Ba2Cu6P3 (P-62m) was studied in SevenNet-0 (machine-learned potential), where its mean atomic volume equals 20 A^3/atom.

Ge2N2O (Cmc21) was studied in DFT (r2SCAN), where its mean atomic volume equals 14 A^3/atom. Experiment gives it a volume of 13.68 Å³/atom (diffraction).